* SnGeSeTe [Pmc21, No. 26], under biaxial strain of +2% in the (100) plane: r²SCAN+rVV10 volume per atom 28.7 Å³/atom
* LiZnP [F-43m], +2% biaxial strain in the (001) plane: PET-OMAD-S (machine-learned potential) volume per atom 15.6 Å³/atom; vs expt.: unstrained LiZnP (F-43m): volume = 16.08 Å³/atom (diffraction)
* HgTe [P3221]: WC volume per atom 29.9 Å³/atom; vs expt.: HgTe (F-43m): volume = 33.85 Å³/atom (diffraction)
* BYNO [Fm-3m, No. 225], under biaxial strain of -1.5% in the (110) plane: DFT (PBEsol) volume per atom 14.6 Å³/atom; vs expt.: unstrained Ba2YNbO6 (Fm-3m): volume = 14.99 Å³/atom (diffraction)